1. trigonal Ga3PAsSb (P3m1): PET-OMat-S (machine-learned potential) volume 25 Å³ per atom
2. AuCu3-type YPt3: r2SCAN+rVV10 density of states within about 0.2 eV of the Fermi level 0.659 states/eV per atom, mean Fermi velocity 4.325 10⁵ m/s
3. WC-type MoN (P-6m2): PBE+D3(BJ) density of states within about 0.2 eV of the Fermi level 0.545 states/eV per atom, mean Fermi velocity 6.254 10⁵ m/s, energy relative to the P63mc structure 101.6 meV/atom
4. tetragonal intermetallic Fe9NiPd2 (P4/mmm): DFT-PBEsol volume 12 Å³ per atom
5. monoclinic CdZn3Se2Te2 (Pm): MACE-MPA-0 (machine-learned potential) lowest optical phonon at the zone centre (negative if imaginary) 38.88 cm⁻¹
6. cubic intermetallic SrScIr4 (F-43m), (001)-plane biaxial strain: +4.5%, cell clamped out of plane: DFT-PBE density of states within about 0.2 eV of the Fermi level 0.808 states/eV per atom
7. monoclinic intermetallic SrGd2Ag8Ga3 (C2/m): PBE+U volume 21 Å³ per atom
8. cubic scandium titanium aluminum oxide (Sc2TiAlO6) (Fm-3m): SevenNet-l3i5 (machine-learned potential) (remark: without LO-TO splitting) top optical phonon 885 cm⁻¹
9. tetragonal Cu2CdGeSe4, (001) plane strained biaxially by -1.2%: PET-OMAD-S (machine-learned potential) volume 22 Å³ per atom
10. rhombohedral titanium chromium oxide (TiCrO3) (R32): PBE+U (remark: doubtful) density of states within about 0.2 eV of the Fermi level 0.282 states/eV per atom, spin polarisation near the Fermi level -97.30 %, largest spin moment on one atom 2.718 μB
11. orthorhombic lithium bismuth iodide (LiBiI4) (Imma), (001) plane strained biaxially by -0.5%: HSE06@PBE theoretical band gap 2.4 eV
12. MnS (R-3m), -2.4% biaxial strain in the (0001) plane: PBE+U net moment 0.0 μB per atom
13. Ba2ZrTiO6 (P4mm): DFT (LDA) (remark: doubtful: it includes the strain energy of another functional's geometry) energy of formation -3.5 eV per atom
14. YSc2InN4 (I4/mmm): DFT-PBEsol (remark: doubtful: it includes the strain energy of another functional's geometry) energy of formation -1.4 eV per atom
15. tetragonal ordered Mg0.5Zn0.5O (P-4m2): optB88-vdW (remark: without LO-TO splitting) top optical phonon 538 cm⁻¹
16. KSnF3 (Pm-3m): SevenNet-l3i5 (machine-learned potential) energy of formation -2.5 eV per atom
17. rhombohedral indium manganese fluoride (InMnF3) (R3m): DFT-PBE (remark: doubtful: it includes the strain energy of another functional's geometry) energy of formation -2.1 eV per atom
18. alpha-BeCl2, (100) plane strained biaxially by +2%: r2SCAN+D3(BJ) (remark: doubtful) lattice constant a 5.107 Å [observed: BeCl2 (Ibam): a = 5.285, b = 9.807, c = 5.227 Å (diffraction, on the paper's own axes)]
19. rock-salt LaAs: DFT-PBE lattice constant a 6.192 Å, density 5.981 g/cm³, mean distance to the nearest neighbour 3.096 Å, shortest distance from La to another atom 3.096 Å [observed: a = 6.13 Å (NaCl type (B1))]
20. orthorhombic barium titanium lead oxide (Ba3Ti2PbO9) (Amm2): DFT-PBE lattice constant a 4.136 Å, lattice constant b 17.52 Å, lattice constant c 5.855 Å, density 6.720 g/cm³, mean distance to the nearest neighbour 2.137 Å, shortest distance from Pb to its first shell of neighbours 2.075 Å
21. trigonal HfVS3Se (P3m1): DFT (LDA) net moment 0.2 μB per atom
22. cubic intermetallic MgLiSn (F-43m): DFT-r2SCAN elastic constant C44 16.79 GPa, Poisson's ratio (Hill average) 0.323, longitudinal speed of sound in a polycrystal 3.868 km/s, transverse speed of sound in a polycrystal 1.976 km/s, elastic Debye temperature 236.1 K
23. tetragonal lanthanum iridium silicide (LaIr2Si2) (P4/nmm), uniaxially strained by +1% along [001]: DFT-PBEsol lattice constant a 4.161 Å, lattice constant c 10.02 Å, density 11.10 g/cm³, mean distance to the nearest neighbour 2.586 Å, shortest distance from La to its first shell of neighbours 3.167 Å, longest distance from La to its first shell of neighbours 3.301 Å [observed: unstrained LaIr2Si2 (P4/nmm): a = 4.187, c = 9.938 Å (powder XRD)]
24. orthorhombic tungsten titanium oxide (WTiO4) (Cmmm): DFT-PBE density of states within about 0.2 eV of the Fermi level 0.593 states/eV per atom, shear modulus (Hill average) 105.5 GPa, Young's modulus (Hill average) 275.7 GPa
25. cubic iron aluminum hydride (Fe3AlH) (Pm-3m): DFT-PBEsol density 6.761 g/cm³, mean distance to the nearest neighbour 1.968 Å, lattice constant a 3.635 Å, mean distance from the H site to its 6 nearest neighbours 1.817 Å
26. tetragonal intermetallic AuZn2 (I4/mmm), uniaxial strain ∥ [110]: +2.25%, transverse dimensions constant: vdW-DF-cx theoretical band gap 0.0 eV
27. trigonal scandium copper indium oxide (ScCu2InO4) (P-3m1): DFT (LDA) theoretical band gap 0.9 eV
28. CuAu-ordered InGaSb2 (P-4m2): DFT-PBEsol lattice constant a 4.464 Å, lattice constant c 6.335 Å, density 5.631 g/cm³, mean distance to the nearest neighbour 2.707 Å
29. tetragonal strontium hafnium titanium oxide (Sr2HfTiO6) (P4/mmm), in the Sr2HfZrO6 lattice: DFT-PBEsol mean distance to the nearest neighbour 2.186 Å, mean distance from the Ti site to its 6 nearest neighbours 2.029 Å
30. orthorhombic InYB2N4 (Pmm2): DFT-PBE density 5.121 g/cm³, mean distance to the nearest neighbour 1.660 Å, lattice constant a 2.881 Å, lattice constant b 5.413 Å, lattice constant c 5.850 Å, mean distance from the B site to its 3 nearest neighbours 1.541 Å
31. hexagonal tantalum molybdenum nitride (TaMoN2) (P6_3/mmc): MACE-MPA-0 (machine-learned potential) shear modulus (Hill average) 169.3 GPa, Young's modulus (Hill average) 448.1 GPa, elastic constant C11 662.1 GPa, elastic constant C12 319.0 GPa, elastic constant C13 271.5 GPa, elastic constant C33 761.9 GPa
32. orthorhombic ordered Ge0.5Sn0.5S (Pma2): rev-vdW-DF2 mean electron mass 0.31 electron masses